Calculated properties

Formula	Space group	Case	Theory	Remark	Result	lab value
Fe3Co3Mn2	Fmmm	-	DFT (PBEsol)	doubtful	calculated density 9.071 g cm⁻³; mean NN distance 2.437 Å; unit-cell edge length a 6.846 Å; b-axis lattice constant 6.937 Å; lattice parameter c 7.004 Å; mean Mn-site bond distance (CN = 12) 2.450 Å	-
Lu₄Co₂Sn₅	C2/m	-	DFT (r2SCAN)	-	calculated density 9.650 g cm⁻³; mean NN distance 2.711 Å; unit-cell edge length a 13.56 Å; b-axis lattice constant 4.308 Å; lattice parameter c 10.43 Å; interaxial angle β in the conventional cell 127.1 deg	-
potassium hexafluoroaluminate	Fm-3m	started as Immm	hybrid DFT (HSE06)	-	calculated density 2.676 g cm⁻³; mean NN distance 2.133 Å; unit-cell edge length a 8.622 Å; minimum distance from Al to any other atom 1.813 Å	-
TiRuRhIn	F-43m	-	DFT (r2SCAN)	-	calculated density 9.864 g cm⁻³; mean NN distance 2.716 Å; unit-cell edge length a 6.273 Å; mean In-site bond distance (CN = 8) 2.716 Å	-
KAgC₂	P4₂/mmc	-	DFT (PBEsol)	-	calculated density 2.963 g cm⁻³; mean NN distance 1.919 Å; unit-cell edge length a 5.200 Å; lattice parameter c 7.088 Å; mean K-site bond distance (CN = 8) 3.208 Å	-
KCu₃S₂	R-3m	-	DFT (r2SCAN)	-	calculated density 4.498 g cm⁻³; mean NN distance 2.530 Å; unit-cell edge length a 3.966 Å; lattice parameter c 23.89 Å; mean K-site bond distance (CN = 8) 3.219 Å	KCu3S2 (CsAg3S2 type, C2/m): density = 4.46 g/cm³ (X-ray density, X-ray diffraction)
RbCrTe2O8	P-3	-	DFT (r2SCAN)	-	calculated density 4.280 g cm⁻³; mean NN distance 1.941 Å; unit-cell edge length a 5.156 Å; lattice parameter c 8.772 Å; mean Te-site bond distance (CN = 4) 1.828 Å	-
Pb₂Sb₂S₃Po₂	P-3m1	-	rVV10	-	calculated density 7.168 g cm⁻³; mean NN distance 3.028 Å; unit-cell edge length a 4.296 Å; lattice parameter c 16.99 Å; mean Sb-site bond distance (CN = 6) 3.050 Å	-
CdHg₂SSe₂	Imm2	-	DFT (r2SCAN)	-	calculated density 6.902 g cm⁻³; mean NN distance 2.600 Å; unit-cell edge length a 4.307 Å; b-axis lattice constant 12.92 Å; lattice parameter c 6.084 Å; mean Hg-site bond distance (CN = 4) 2.650 Å	-
KLaZrSnO₆	P-42₁m	-	DFT (r2SCAN)	-	calculated density 5.913 g cm⁻³; mean NN distance 2.177 Å; unit-cell edge length a 5.723 Å; lattice parameter c 8.298 Å	-
Y₃Se₂	R-3m	-	DFT (r2SCAN)	-	calculated density 5.289 g cm⁻³; mean NN distance 2.881 Å; unit-cell edge length a 3.945 Å; lattice parameter c 29.68 Å; mean Y-site bond distance (CN = 6) 3.127 Å	-
GaSc₂N₃	Amm2	-	DFT (r2SCAN)	-	calculated density 4.399 g cm⁻³; mean NN distance 2.060 Å; unit-cell edge length a 4.500 Å; b-axis lattice constant 3.587 Å; lattice parameter c 18.86 Å; average distance from the Sc site to its first coordination shell 2.123 Å	-
LaZnGe	P63/mmc	-	DFT (r2SCAN)	-	calculated density 6.622 g cm⁻³; mean NN distance 2.741 Å; unit-cell edge length a 4.257 Å; lattice parameter c 8.851 Å; mean La-site bond distance (CN = 12) 3.307 Å	-
CoAu₂PdIn	P3m1	-	DFT (PBEsol)	-	calculated density 12.85 g cm⁻³; mean NN distance 2.601 Å; unit-cell edge length a 4.298 Å; lattice parameter c 5.446 Å; mean Pd-site bond distance (CN = 8) 2.791 Å	-
Zn4SnS5	R-3m	-	DFT (r2SCAN)	-	calculated density 5.081 g cm⁻³; mean NN distance 2.574 Å; unit-cell edge length a 3.666 Å; lattice parameter c 45.53 Å; mean Zn-site bond distance (CN = 6) 2.555 Å	-
Mn₃FeNi₁₂	Im-3m	-	DFT (PBEsol)	-	calculated density 8.928 g cm⁻³; mean NN distance 2.469 Å; unit-cell edge length a 7.007 Å; mean Ni-site bond distance (CN = 12) 2.477 Å	-
NaCu₇O₄	C2/m	-	DFT (r2SCAN)	-	calculated density 5.410 g cm⁻³; mean NN distance 1.862 Å; unit-cell edge length a 6.245 Å; b-axis lattice constant 5.983 Å; lattice parameter c 8.763 Å; interaxial angle β in the conventional cell 94.45 deg	-
Be₂Hg₂ZnTe₅	I-4m2	-	DFT (PBEsol)	-	calculated density 6.677 g cm⁻³; mean NN distance 2.587 Å; unit-cell edge length a 4.247 Å; lattice parameter c 30.95 Å; mean Be-site bond distance (CN = 4) 2.487 Å	-
CdTiPt₆	P4/mmm	-	DFT (r2SCAN)	-	calculated density 17.74 g cm⁻³; mean NN distance 2.753 Å; unit-cell edge length a 3.970 Å; lattice parameter c 7.904 Å; mean Cd-site bond distance (CN = 12) 2.848 Å	-
orthorhombic SrCuO₂	-	-	DFT (r2SCAN)	-	calculated density 5.640 g cm⁻³; mean NN distance 2.102 Å; unit-cell edge length a 3.392 Å; b-axis lattice constant 11.30 Å; lattice parameter c 5.629 Å; mean Cu-site bond distance (CN = 4) 1.945 Å	density = 5.32 g/cm³ (single crystal, X-ray density), a = 3.577, b = 16.342, c = 3.918 Å (orthorhombic zigzag-chain, single crystal, Cmcm setting, on the paper's own axes)
Sn	C2/m	-	DFT (r2SCAN)	-	calculated density 5.354 g cm⁻³; mean NN distance 2.830 Å; unit-cell edge length a 16.66 Å; b-axis lattice constant 4.660 Å; lattice parameter c 7.644 Å; interaxial angle β in the conventional cell 96.84 deg	Sn (white tin, I41/amd): density = 7.28 g/cm³ (293 K)
Be₃Zn₂CdSe₃Te₃	Cm	-	DFT (r2SCAN)	-	calculated density 5.162 g cm⁻³; mean NN distance 2.435 Å; unit-cell edge length a 7.011 Å; b-axis lattice constant 12.16 Å; lattice parameter c 7.110 Å; interaxial angle β in the conventional cell 109.1 deg	-
SrBrCl	Cmmm	-	DFT (r2SCAN)	-	calculated density 3.093 g cm⁻³; mean NN distance 2.945 Å; unit-cell edge length a 9.407 Å; b-axis lattice constant 10.15 Å; lattice parameter c 4.567 Å; mean Sr-site bond distance (CN = 6) 2.979 Å	-
Cu₂GaFeO₄	P-6m2	-	DFT (r2SCAN)	-	calculated density 5.921 g cm⁻³; mean NN distance 1.877 Å; unit-cell edge length a 2.991 Å; lattice parameter c 22.92 Å; mean Fe-site bond distance (CN = 6) 2.025 Å	-